Simulation summary

formula	symmetry	theory	mean atomic volume [Å³/atom]	observed
ErPdSb	F-43m	r2SCAN0	22.8	-
NaCl-type ytterbium telluride	-	revPBE+D3	29.1	volume = 32.31 Å³/atom (diffraction)
trippkeite copper(II) metaarsenite	-	r2SCAN meta-GGA	15.0	volume = 14.69 Å³/atom (diffraction)
SbSeI (antimony selenoiodide)	#62	vdW-DF3-opt2	31.4	volume = 31.15 Å³/atom (diffraction)